In the lab, C17H15NO4 (P1) at ambient pressure shows a volume of 10.02 Å³/atom (293 K, diffraction). Calculations on triclinic C17H15NO4 (space group P1, #1) (P = 6 GPa) with r²SCAN+D3(BJ) (remark: doubtful: the cell isn't fully relaxed) yield a mean atomic volume of 8 A^3/atom. With PET-OMAD-S+D3(BJ) (machine-learned potential), we obtain for HgN2 (space group C2/m) (at 1 GPa) (remark: doubtful: it relaxed to a cell whose proportions differ from the given one's by over 8%) a mean atomic volume of 18 A^3/atom. In the lab, C10H8N3O6V (C2) shows a volume of 10.31 Å³/atom (293 K, diffraction). With PET-MAD-S 1.6+D3(BJ) (machine-learned potential), we obtain for monoclinic C10H8N3O6V (space group C2, #5) a mean atomic volume of 10 A^3/atom. Calculations on rhombohedral InZnPS (space group R3m, #160) with CAM-B3LYP yield a mean atomic volume of 23 A^3/atom. With PBEsol, we obtain for cubic Co4IrTi (space group F-43m, #216) (uniaxial [001] strain of +2.4%) a mean atomic volume of 12 A^3/atom. With r2SCAN, we obtain for tetragonal HgPdCs2Br6 (space group I4/mmm, #139) (uniaxial [100] strain of -2%) a mean atomic volume of 35 A^3/atom. With PBEsol, we obtain for tetragonal Al2CaPo4 (space group I422, #97) a mean atomic volume of 33 A^3/atom. Calculations on tetragonal CrW2HfN2 (space group P4mm, #99) with r2SCAN yield a mean atomic volume of 12 A^3/atom.